First-principles data

Task: estimate the r2SCAN+rVV10 result for BaCuP in #198.
Answer: formation energy -0.88 eV per atom

Task: estimate the rev-vdW-DF2 result for CsTaCl$_6$ (cesium hexachlorotantalate) in #148 (remark: the crystal is unstable).
Answer: hydrolysis energy (forming HCl) -0.26 eV per H₂O

Q: What does hybrid DFT (HSE06) give for Pd4As2Se7 in P1?
A: The computed E$_{gap}$ is 1.67 eV.

Task: estimate the hybrid DFT (HSE06) result for Mn$_2$Se$_2$O$_7$ in #5.
Answer: V/N 14.1 A^3/atom

Task: estimate the DFT-PBE result for GdPd2Ge2 in I4/mmm.
Answer: net magnetization 0.00 μ_B/atom

Q: What does DFT-PBE give for CoAlCr$_2$O$_6$ in #146?
A: The formation energy is -1.97 eV per atom.

Q: What does r2SCAN+rVV10 give for orthorhombic YTiO$_3$?
A: The formation energy is -3.60 eV per atom.

Task: estimate the DFT (r2SCAN) result for GdCu$_2$Sn$_2$ in #129.
Answer: maximum magnetic moment on an individual atom 7.15 Bohr magnetons, μ$_{0M}$ 0.00 T, absolute spin polarisation at the Fermi level 0.0 % and min(E$_{non}$-FM) − E$_{FM}$ -12 meV per magnetic atom

Task: estimate the r2SCAN+rVV10 result for Pr3OsI3 in P21/m.
Answer: V/N 35.5 A^3/atom

Q: What does DFT (r2SCAN) give for Cr8As3P in P4mm?
A: The V/N is 15.1 A^3/atom.

Task: estimate the hybrid DFT (HSE06) result for LaWN$_3$ (lanthanum tungsten nitride) in #15.
Answer: computed E$_{gap}$ 2.70 eV
Experimentally, LaWN3 (R3c) has a band gap of 1.2 eV (powder).

Q: What does DFT (r2SCAN) give for InAsO3 in R3m?
A: The formation energy is -1.52 eV per atom.

Task: estimate the r2SCAN+U result for ZnW$_2$O$_4$ in #227.
Answer: V/N 12.0 A^3/atom

Q: What does DFT (r2SCAN) give for Mg$_2$NiRh$_4$PtB$_2$ in #127?
A: The V/N is 12.7 A^3/atom.

Task: estimate the r2SCAN+rVV10 result for B$_5$PSe$_2$S$_2$ in #156.
Answer: computed E$_{gap}$ 1.29 eV

Q: What does DFT (r2SCAN) give for Zn$_2$GeS$_4$ in #121?
A: The V/N is 21.2 A^3/atom.

Q: What does DFT-PBE give for NaAg2TaO4 in C2/c?
A: The D$_{calc}$ is 6.74 g/cc and the cohesive energy (E$_{coh}$) is 5.01 eV per atom.

Task: estimate the rev-vdW-DF2 result for Sn$_3$Ge$_2$As$_2$Te$_5$ in #8.
Answer: V/N 28.8 A^3/atom

Q: What does DFT (r2SCAN) give for Np$_2$MoO$_7$ in #63?
A: The computed smallest direct gap is 0.93 eV.

Task: estimate the r2SCAN with spin-orbit coupling result for PbF$_2$ (lead fluoride) in #190.
Answer: valence-band-edge spin splitting calculated with r²SCAN 0.000 meV, r²SCAN spin-splitting energy ΔE at the CBM 0.000 meV, r2SCAN Rashba coefficient α$_R$ at the CBM 0.00 eV Å and valence-band-edge valley splitting calculated with r²SCAN 0.000 meV

Task: estimate the DFT (r2SCAN) result for RhPt$_7$B in #107.
Answer: formation energy -0.04 eV per atom

Q: What does r2SCAN+rVV10 give for Pb$_2$Bi$_2$O$_4$Te in #141?
A: The formation energy is -1.06 eV per atom.

Q: What does r2SCANh give for KAs$_2$Te in #11?
A: The computed E$_{gap}$ is 1.61 eV.

Task: estimate the DFT (r2SCAN) result for CsPd3Bi5 in P6/mmm.
Answer: V/N 31.3 A^3/atom